DFT results

Crystal, Space group, System, Theory, Result, measured
Sc3Si6N11, P4bm, atoms: as cut, G0W0@r2SCAN, calculated G0W0 band gap 4.25 eV, -
PbMgCdO4, Imma, -, r2SCAN+rVV10, net magnetic moment μ 0.00 Bohr magnetons per atom, -
Cs2HfF6, P-3m1, -, HSE, volume per atom 20.5 Å³/atom, volume = 19.65 Å³/atom (diffraction)
LuCo3NiB, P6/mmm, -, r2SCAN+rVV10, modulus of elasticity in shear 78 GPa; E 204 GPa, -
BaSr3Ti4O12, Im-3m, -, r2SCAN+rVV10, density 5.39 g cm⁻³; energy above the convex hull of competing phases 5 meV atom⁻¹; cohesive energy E_c 6.61 eV per atom, -
AgIr2O6, P-31m, -, r²SCAN, modulus of elasticity in shear 36 GPa; E 96 GPa, -
Nb3B2, P4/mbm, dilute solid solution of ruthenium, r²SCAN, ΔH_sol(Ru) -0.07 eV; solution energy of Ru at the solubility limit 0.44 eV; change in supercell volume due to one Ru atom -4.7 Å3, -
Sc2Ti2O7, C2/m, -, r2SCAN+rVV10, electron band mass 4.39 mₑ, -
MgGa2Te4, I-4, -, HSE, calculated direct gap E_g^dir 2.42 eV, -
aragonite-type LaBO3, -, -, HSE, optical dielectric constant 3.39; lowest optical phonon frequency at Γ 99 cm-1; maximum zone-center phonon frequency with LO-TO splitting 1420 cm-1, -
MgTi3N4, Cmmm, -, r²SCAN, elongation of the equilibrium morphology 1; flatness of the equilibrium crystal shape 1.022; average surface energy of the equilibrium crystal shape 1.39 J/m²; nanoparticle formation energy (size 5 nm) -1.646 eV per atom; sphericity of the Wulff shape 0.81, -
MgZrO3, R32, -, r2SCAN+rVV10, modulus of elasticity in shear 76 GPa; E 198 GPa, -
LiCuGa2Te4, I-4, (102)-oriented surface, r2SCAN+rVV10, γ_surf 0.49 J/m², -
half-Heusler ThRhSb, -, (100)-oriented surface, r²SCAN, valence band maximum below the vacuum level 3.54 eV, -
ScMgNi, P-62m, -, r²SCAN, net magnetic moment μ 0.00 Bohr magnetons per atom, -
MnCoAl, I4mm, -, r²SCAN, volume per atom 12.9 Å³/atom, -
U3Co2Si7, Cmmm, -, r²SCAN, net magnetic moment μ 0.00 Bohr magnetons per atom, -
CaPt3O6, Cmmm, -, HSE, calculated direct gap E_g^dir 1.11 eV, -
Zr2TaB6, P6/mmm, -, r²SCAN, E_form -0.95 eV per atom, -
Ti2TaO6, C2/m, -, r2SCAN+U, modulus of elasticity in shear 137 GPa; E 347 GPa, -
Pb2La2O7, Fd-3m, (111)-oriented surface, r²SCAN, γ_surf 1.01 J/m², -
V4W3, I4/mmm, (102) surface, r²SCAN, γ_surf 3.35 J/m², -
AgCd2AlS4, I-42m, -, r²SCAN, calculated direct gap E_g^dir 1.85 eV, -
Gd3InSi, I4/mcm, -, r²SCAN, E_form -0.64 eV per atom, -
Lu2Se3, Fddd, -, r²SCAN, volume per atom 27.1 Å³/atom, -
Ba7Cd(O2)8, Cm, spin-restricted, PBE0, E_form -1.72 eV per atom, -
CaMg8Cd4Zn3S16, I-4m2, -, r2SCANh, E_form -1.36 eV per atom, -
spinel ZnFe2O4, -, (100)-oriented surface, r²SCAN, γ_surf 1.17 J/m², -
In6IrO12, R-3, -, HSE, calculated VBM–CBM gap 1.88 eV, -
NaCl-type HfC, -, "(100)-oriented surface, sites: 1", "RPA, on RPBE's structures", E_ads(H) from the RPA -0.44 eV, -
LiTaTeO6, R3, -, HSE06 with spin-orbit coupling, difference between the direct and fundamental band gaps (HSE06+SOC) 0.31 eV; spin–orbit lowering of the HSE06 gap E_g 0.00 eV, -
ScMn6Ga2Ge4, P-6m2, -, r²SCAN, E_form -0.27 eV per atom, -